Simulation summary

## hexagonal TiCo7 (P-6m2, #187), (20-21) face
r2SCAN meta-GGA results
surface energy per unit area: 2.23 J m⁻²

## cubic BN
r2SCAN meta-GGA results
volumetric mass density: 3.50 g cm⁻³
decomposition energy (negative if stable): 59 meV per atom
cohesive energy E_c: 6.81 eV per atom
experiment: density 3.49 g/cm³ (cubic, polycrystal, compact pressed at 2440 C, no residual graphitic BN, water immersion), cohesive energy 309 kcal/mol (cubic, four-coordinate structure)

## monoclinic Sb2TeS2 (C2/m, #12)
rev-vdW-DF2 results
chain–chain binding energy E_bind: 447 meV/Å
single-chain energy per unit length above the bulk ground state: 542 meV/Å

## orthorhombic NaFeO2 (Pna2_1, #33)
HSE06 hybrid DFT results
volume: 13.6 Å^3/atom
experiment: volume 13.60 Å³/atom (diffraction)